crystal & symmetry & system & functional & volume per atom [Å³ per atom] & experimental value \\
\hline
SrMgZnAl intermetallic & F-43m, No. 216 & under 1.5 GPa & LDA & 21.2 & - \\
CsRbLiRhBr6 & P3m1, No. 156 & - & PET-OMAD-S (machine-learned potential) & 30.0 & - \\
Ta3Mo2WB6 (tantalum molybdenum tungsten boride) & C2, No. 5 & - & PET-OMat-S (machine-learned potential) & 10.9 & - \\
CaMgPH & R-3m, No. 166 & (11-20) in-plane biaxial strain of +2% & HSE03 & 19.1 & - \\
Nb2TiMo intermetallic & C2/m, No. 12 & - & PBEsol & 16.5 & - \\
CsCl-type LaCd & Pm-3m, No. 221 & - & BEEF-vdW & 31.2 & volume 29.66 Å³/atom (diffraction) \\
PbGeP2 & I-42d & - & HISS & 23.6 & - \\
Sn2TiS3Se3 & P3m1, No. 156 & under 0.5 GPa & rVV10 & 23.7 & - \\